compound & space group & system & experiment & method & result \\
\hline
C1 Hf4 N1 & No. 119 & - & - & PBEsol & cell length a 4.474 Å; lattice parameter c 9.386 Å; density 13.08 g cm⁻³; mean nearest-neighbour (NN) spacing 2.218 Å; smallest first-neighbour distance of carbon 2.224 Å; d_max from C to its first coordination shell 2.241 Å \\
Zr3Ge3N8 & R3 & +2% biaxial strain in the (0001) plane & - & r2SCAN & cell length a 9.693 Å; lattice parameter c 6.803 Å; density 5.433 g cm⁻³; mean nearest-neighbour (NN) spacing 1.895 Å; smallest first-neighbour distance of zirconium 2.010 Å; d_max from Zr to its first coordination shell 2.180 Å \\
Co6 Fe1 Ni5 & No. 156 & - & - & PBE & cell length a 2.497 Å; lattice parameter c 24.33 Å; density 8.887 g cm⁻³; mean nearest-neighbour (NN) spacing 2.469 Å \\
Ge1 O1 V2 & No. 65 & at 12 GPa & - & PBEsol & cell length a 4.845 Å; b lattice parameter 7.294 Å; lattice parameter c 2.567 Å; density 6.976 g cm⁻³; mean nearest-neighbour (NN) spacing 2.079 Å; smallest first-neighbour distance of germanium 2.422 Å \\
CuPt-ordered InGaAs₂ & No. 160 & +1% uniaxial strain along [0001] & - & PBEsol & cell length a 4.151 Å; lattice parameter c 20.65 Å; density 5.405 g cm⁻³; mean nearest-neighbour (NN) spacing 2.514 Å; smallest first-neighbour distance of indium 2.591 Å; d_max from In to its first coordination shell 2.645 Å \\
Ir1 Mn3 & No. 194 & +3% uniaxial strain along [1-100] & unstrained Ir1 Mn3 (L12 (AuCu3 type), Pm-3m): density = 11070 kg/m³ & PBE & cell length a 5.272 Å; lattice parameter c 4.015 Å; density 12.52 g cm⁻³; mean nearest-neighbour (NN) spacing 2.457 Å; smallest first-neighbour distance of manganese 2.412 Å; d_max from Mn to its first coordination shell 2.831 Å \\
Bi1 N4 Nb1 Zn2 & No. 6 & -1.5% biaxial strain in the (010) plane & - & PBEsol & cell length a 5.250 Å; b lattice parameter 3.212 Å; lattice parameter c 6.095 Å; density 7.896 g cm⁻³; mean nearest-neighbour (NN) spacing 1.993 Å; smallest first-neighbour distance of nitrogen 1.821 Å \\
Nb1 Se2 Te2 W1 & No. 156 & - & - & PBE+D3(BJ) & cell length a 3.455 Å; lattice parameter c 13.10 Å; density 8.460 g cm⁻³; mean nearest-neighbour (NN) spacing 2.630 Å \\
La1 Ru3 Si2 & No. 191 & - & a = 5.676, c = 3.558 Å (powder XRD at room temperature) & PBEsol & cell length a 5.626 Å; lattice parameter c 3.575 Å; density 8.443 g cm⁻³; mean nearest-neighbour (NN) spacing 2.554 Å \\
Mg1 O2 Sn1 & No. 99 & at 2 GPa & - & PBE+D3(BJ) & cell length a 3.844 Å; density 4.592 g cm⁻³; mean nearest-neighbour (NN) spacing 2.049 Å; smallest first-neighbour distance of oxygen 1.996 Å; d_max from O to its first coordination shell 2.208 Å; ΔV/V0 -7.441 % \\
NbBr4 & C2/m & +4.5% biaxial strain in the (100) plane & NbBr4 (C2/m): b = 7.182 Å (298 K, powder X-ray diffraction, on the paper's own axes); unstrained NbBr4 (orthorhombic): density = 4.77 g/cm³ (X-ray density) & r2SCAN+D3(BJ) & cell length a 12.36 Å; b lattice parameter 7.484 Å; lattice parameter c 9.060 Å; density 4.560 g cm⁻³; mean nearest-neighbour (NN) spacing 2.541 Å; smallest first-neighbour distance of bromine 2.462 Å \\
LiCrMn3O8 & P-1 & - & - & PBEsol & cell length a 5.615 Å; b lattice parameter 5.627 Å; lattice parameter c 5.956 Å; density 4.246 g cm⁻³; mean nearest-neighbour (NN) spacing 1.919 Å \\
filled skutterudite LaOs₄Sb₁₂ & - & at 2 GPa & LaOs4Sb12 (filled skutterudite, Im-3) at ambient pressure: a = 9.303 Å & r2SCAN & cell length a 9.312 Å; density 9.710 g cm⁻³; mean nearest-neighbour (NN) spacing 2.676 Å; smallest first-neighbour distance of osmium 2.625 Å; d_max from Os to its first coordination shell 2.625 Å; ΔV/V0 -1.746 % \\
Co2 Ni3 Si10 & No. 166 & - & - & PBEsol & cell length a 3.774 Å; lattice parameter c 46.31 Å; density 5.013 g cm⁻³; mean nearest-neighbour (NN) spacing 2.289 Å; smallest first-neighbour distance of nickel 2.305 Å; d_max from Ni to its first coordination shell 2.374 Å \\
Al3 Sb3 Zr10 & No. 189 & -2.4% biaxial strain in the (0001) plane & - & PBE & cell length a 8.185 Å; lattice parameter c 5.789 Å; density 6.715 g cm⁻³; mean nearest-neighbour (NN) spacing 2.819 Å; smallest first-neighbour distance of antimony 2.844 Å; d_max from Sb to its first coordination shell 3.370 Å \\
O5 V2 & No. 59 & +1% uniaxial strain along [100] & O5 V2 (Pmmn): a = 3.545, b = 11.498, c = 4.345 Å (diffraction, on the paper's own axes); unstrained O5 V2 (Pmmn): density = 3.357 g/cm³ & LDA & cell length a 3.562 Å; b lattice parameter 11.57 Å; lattice parameter c 3.955 Å; density 3.706 g cm⁻³; mean nearest-neighbour (NN) spacing 1.693 Å; smallest first-neighbour distance of oxygen 1.592 Å \\
In6PAs5 & P3m1 & +2.4% biaxial strain in the (0001) plane & - & r2SCAN & cell length a 4.399 Å; lattice parameter c 20.75 Å; density 5.227 g cm⁻³; mean nearest-neighbour (NN) spacing 2.635 Å; smallest first-neighbour distance of phosphorus 2.567 Å; d_max from P to its first coordination shell 2.647 Å \\
LiInNCl & R3m & - & - & PBE+D3(BJ) & cell length a 3.474 Å; lattice parameter c 17.70 Å; density 4.612 g cm⁻³; mean nearest-neighbour (NN) spacing 2.291 Å \\
O5 Ta2 & No. 65 & -1% biaxial strain in the (100) plane & unstrained O5 Ta2 (phase not stated): density = 8.2 g/cm³ (given as specific gravity) & PBEsol & cell length a 3.876 Å; b lattice parameter 12.88 Å; lattice parameter c 3.829 Å; density 7.675 g cm⁻³; mean nearest-neighbour (NN) spacing 1.930 Å; smallest first-neighbour distance of tantalum 1.897 Å \\
PtNi3SiGe3 & Pm & - & - & PBE & cell length a 5.415 Å; b lattice parameter 3.526 Å; lattice parameter c 5.952 Å; density 9.018 g cm⁻³; mean nearest-neighbour (NN) spacing 2.375 Å; angle β between the conventional lattice vectors a and c 90.44 degrees \\
Sr3CaMn4O12 & C2 & - & - & PBE+U & cell length a 9.419 Å; b lattice parameter 5.497 Å; lattice parameter c 9.406 Å; angle β between the conventional lattice vectors a and c 109.4 degrees \\
ScGe2BiSe5 & P3m1 & +2% biaxial strain in the (0001) plane & - & rev-vdW-DF2 & cell length a 3.983 Å; lattice parameter c 16.80 Å; density 5.713 g cm⁻³; mean nearest-neighbour (NN) spacing 2.711 Å; smallest first-neighbour distance of bismuth 2.837 Å; d_max from Bi to its first coordination shell 3.152 Å \\
Al3 B1 N4 & No. 6 & at 4 GPa & - & PBE & cell length a 4.779 Å; b lattice parameter 2.987 Å; lattice parameter c 5.196 Å; density 3.309 g cm⁻³; mean nearest-neighbour (NN) spacing 1.732 Å; smallest first-neighbour distance of aluminum 1.833 Å \\
Ba2 Mo1 O6 Zn1 & No. 225 & - & a = 8.103 Å & PBEsol & cell length a 8.065 Å; density 6.736 g cm⁻³; mean nearest-neighbour (NN) spacing 2.127 Å; smallest first-neighbour distance of oxygen 1.922 Å; d_max from O to its first coordination shell 2.111 Å \\
ReMoO6 & P4/mmm & at 2.5 GPa & - & r2SCAN & cell length a 3.764 Å; lattice parameter c 7.538 Å; density 5.879 g cm⁻³; mean nearest-neighbour (NN) spacing 1.872 Å; ⟨d⟩ from the Re site to its 6 NNs 1.873 Å \\
Mg2Cd3HgTe6 & Cm & +3% biaxial strain in the (100) plane & - & PBE & cell length a 19.50 Å; b lattice parameter 4.813 Å; lattice parameter c 9.600 Å; density 5.141 g cm⁻³; mean nearest-neighbour (NN) spacing 2.860 Å; smallest first-neighbour distance of tellurium 2.840 Å \\
As1 P1 Se2 Te1 & - & two-dimensional structure, +6% uniaxial strain in its plane, at right angles to a shortest lattice vector & - & PBE & cell length a 3.764 Å; b lattice parameter 10.51 Å; mean nearest-neighbour (NN) spacing 2.496 Å; geometric thickness (center to center of the outermost atoms) 5.452 Å; smallest first-neighbour distance of tellurium 2.623 Å; d_max from Te to its first coordination shell 2.803 Å \\
Mn2 N2 Ni3 Pd3 & No. 99 & +1.6% uniaxial strain along [001] & - & PBE & cell length a 3.966 Å; lattice parameter c 8.037 Å; density 8.319 g cm⁻³; mean nearest-neighbour (NN) spacing 2.089 Å; smallest first-neighbour distance of nitrogen 1.808 Å; d_max from N to its first coordination shell 2.378 Å \\
Mo1 Te4 W1 & No. 187 & - & - & PBE+D3(BJ) & cell length a 3.497 Å; lattice parameter c 13.71 Å; density 9.035 g cm⁻³; mean nearest-neighbour (NN) spacing 2.720 Å \\
TiTaCo2Al8 & Imm2 & +2% biaxial strain in the (001) plane & - & PBEsol & cell length a 4.131 Å; b lattice parameter 6.972 Å; lattice parameter c 12.17 Å; density 5.330 g cm⁻³; mean nearest-neighbour (NN) spacing 2.610 Å; smallest first-neighbour distance of titanium 2.656 Å \\
CaZrPd4P4 & C2/m & -0.5% biaxial strain in the (100) plane & - & r2SCAN & cell length a 10.75 Å; b lattice parameter 3.987 Å; lattice parameter c 8.046 Å; density 7.063 g cm⁻³; mean nearest-neighbour (NN) spacing 2.426 Å; smallest first-neighbour distance of calcium 3.080 Å \\
CdZrO3 & R3c & - & - & PBEsol & cell length a 5.552 Å; lattice parameter c 14.50 Å; density 6.476 g cm⁻³; mean nearest-neighbour (NN) spacing 2.090 Å; smallest first-neighbour distance of zirconium 2.056 Å; d_max from Zr to its first coordination shell 2.160 Å \\